Simulation summary

perovskite RbMnF3 (Pm-3m) by PBEsol+U (remark: on the crystal relaxed again in that, with a U of 3.9 eV on Mn) -> clamped-ion dielectric permittivity ε(∞) 2.45 [measured: electronic permittivity = 2.09 (single crystal, infrared reflectivity at room temperature)]